r2SCAN+rVV10 gives Sn3Si3C4Ge2 [P3m1] a lattice parameter a of 3.375 Å, a cell length c of 20.55 Å, a ρ of 5.193 g cm⁻³ and a ⟨dNN⟩ of 2.072 Å. PBEsol predicts that In₂Zn₂CdO₆ [R3m, No. 160] (+0.8% biaxial strain in the (11-20) plane) has a cell length c of 43.42 Å, a ρ of 6.326 g cm⁻³, a ⟨dNN⟩ of 2.047 Å, a distance from indium to the closest atom in its first coordination shell of 1.994 Å, a distance from indium to the furthest atom in its first coordination sphere of 2.264 Å and a (112̄0) out-of-plane strain of -0.885 %. PBE predicts that ZnIr₂B₂ [I4/mmm, No. 139] (-2.4% biaxial strain in the (001) plane) has a lowest zone-centre optic mode frequency (negative when imaginary) of 128.0 1/cm. Experimentally, ScN (Fm-3m) has a bulk modulus of 221 GPa (powder, synchrotron XRD in a diamond anvil cell to 53.9 GPa). PBEsol gives ScN [P6₃mc, No. 186] (on the lattice of InN) an incompressibility of 101 GPa. revPBE gives Ni₃La₄O₁₀ [I4/mmm, No. 139] (+1.5% uniaxial strain along [001]) (remark: doubtful) a largest atomic spin magnetic moment of 0.003 μ_B. PBE gives Al₈P₃As₅ [Cm, No. 8] (Cm order with 54% unlike pairs) a configurational energy relative to the ordered Cm structure containing 46% unlike pairs of -1.540 meV atom⁻¹. Experiment gives InCuSe2 (phase not stated) a band gap of 1.04 eV (bulk material). HSE06+D3(BJ) predicts that InCuSe₂ [P3m1, No. 156] has a calculated band gap Eg of 0.0 eV. PBE gives NiTi₃Si₄ [Pm, No. 6] (-1.5% uniaxial strain along [001]) a mean density of states in a window of roughly ±0.2 eV centred on EF of 0.517 states/eV per atom, an elastic strain energy of 0.343 meV atom⁻¹ and an axial stress under uniaxial loading (tensile positive) of -0.514 GPa.